DFT results

Q: What does r²SCAN give for ordered Hf0.5Zr0.5N [P-6m2, no. 187]?
A: The density of states within about 0.2 eV of the Fermi level is 0.254 states/eV per atom and the mean Fermi velocity is 4.715 10⁵ m/s.

When unstrained BaTiO3 (tetragonal, P4mm) is measured, the band gap is 3.3 eV.
Q: What does HSE give for rhombohedral barium titanium oxide [R3m, no. 160] ([0001] axis strained uniaxially by -2%)?
A: The calculated band gap is 3.81 eV.

Q: What does optB88-vdW give for Li4SiCS6 [C2, no. 5]?
A: The hole mass (harmonic mean over directions) is 0.991 m_e.

Task: estimate the rVV10 result for cobalt diiodide [C2/m, no. 12].
Answer: calculated band gap 0.00 eV

Task: estimate the HSEsol result for GaInAsSb [P3m1, no. 156] (under biaxial strain of +1.5% in the (0001) plane, other dimensions fixed).
Answer: calculated band gap 0.00 eV

Task: estimate the r2SCAN+D3(BJ) result for MgCuPI [R3m, no. 160].
Answer: net magnetic moment 0.09 μB per atom

Task: estimate the GGA-PBE result for Rb2Ba3Sr3 [R3m] (on the lattice of Cs2Ba3Sr3).
Answer: density of states within about 0.2 eV of the Fermi level 1.438 states/eV per atom

Q: What does MACE-MPA-0 (machine-learned potential) give for Ti5C2N3 [R-3m]?
A: The elastic constant C44 is 207.9 GPa.

Task: estimate the MACE-MPA-0+D3(BJ) (machine-learned potential) result for LiCaHGeO4 [P2_1, no. 4].
Answer: lowest optical phonon at the zone centre (negative if imaginary) 116.6 cm⁻¹

Task: estimate the TPSS result for half-Heusler DyPtBi (+3.6% (001) biaxial strain).
Answer: net magnetic moment 1.61 μB per atom

Experimentally, unstrained CrN (Fm-3m) has a volume of 8.92 Å³/atom (diffraction).
Q: What does GGA-PBEsol give for CrN [I4/mmm] (+1% biaxial strain in the (001) plane)?
A: The volume is 8.6 Å³ per atom.

Task: estimate the r²SCAN result for BaFe2TiO6 [R3, no. 146] ([0001] axis strained uniaxially by +1%).
Answer: net magnetic moment 0.00 μB per atom

When CaO (Fm-3m) is measured, the smallest direct gap is 6.88 eV (NaCl structure, 2 K, at X).
Q: What does GW (G0W0 from PBE) give for rock-salt CaO [Fm-3m]?
A: The calculated smallest direct gap is 6.186 eV.

Task: estimate the GGA-PBE result for Zn7S6Se [R3m, no. 160].
Answer: hole mass (harmonic mean over directions) 0.424 m_e

Task: estimate the GLLB-SC result for MgZnSSe [P3m1, no. 156] (at 1.5 GPa).
Answer: calculated smallest direct gap 3.500 eV

Task: estimate the GGA-PBE result for ordered ZnSe0.5Te0.5 [P3m1, no. 156] (uniaxially strained by -3.6% along [0001], zero transverse strain).
Answer: hole mass (harmonic mean over directions) 0.258 m_e, energy relative to the unstrained cell 11.44 meV/atom and uniaxial stress, positive in tension -3.765 GPa